Simulation summary

cubic rubidium hexafluoromanganate(IV); r2SCAN+U; calculated least direct gap 4.11 eV
kappa-phase Hf₉Mo₄Ge; DFT-r2SCAN; net moment 0.00 μB per atom
HgCr2S4 (Fd-3m); DFT-r2SCAN; calculated least direct gap 0.50 eV [measured: optical gap = 1.4 eV (spinel, 298 K)]
braggite PdPt₃S₄; DFT-r2SCAN; shear modulus 50 GPa; Young's modulus 136 GPa
NaBaBi (P-62m); r2SCAN+rVV10; density 5.61 g/cm³; energy above competing phases -80 meV/atom; cohesive energy 2.94 eV/atom
chalcostibite copper antimony disulfide; DFT-HSE06; calculated band gap 1.64 eV [measured: optical gap = 1.4 eV (taken as an indirect edge, at an unstated temperature, by diffuse reflectance, on a powder)]
SrMgSn (Pnma); DFT-r2SCAN; energy given off on taking up O2 11.07 eV per molecule; mass that the first step takes up as O2 6.9 %
AuSiP (P2₁3); DFT-r2SCAN; density 6.91 g/cm³; energy above competing phases 236 meV/atom; cohesive energy 3.83 eV/atom
BaMo(PO4)2 (C2/m); derived from the filling of voids (a learned potential's choice of filling); capacity on filling it with Li 62 mAh/g
Na₇V₂F₁₁ (C2/m); r2SCAN+U; net moment 0.00 μB per atom
CrOCl (Pmmn); r2SCAN+rVV10; bulk modulus 50 GPa [measured: bulk modulus = 29 GPa (orthorhombic FeOCl-type layered ambient phase, single crystal, single-crystal x-ray diffraction in diamond anvil cell)]
Li3Ag3F13 (P-1); DFT-r2SCAN; energy of formation -1.76 eV per atom
Y₂MnO₄ (Pbam); DFT-r2SCAN; volume 12.8 Å³ per atom
K2HgBr4 (Fd-3m); DFT-r2SCAN; volume 37.6 Å³ per atom
NaFeO2 (Fd-3m); DFT-r2SCAN; density 2.51 g/cm³; cohesive energy 4.26 eV/atom [measured: NaFeO2 (phase not stated): density = 4.05 g/cm³]
cotunnite (lead(II) chloride) (Pnma); r2SCAN+rVV10; net moment 0.00 μB per atom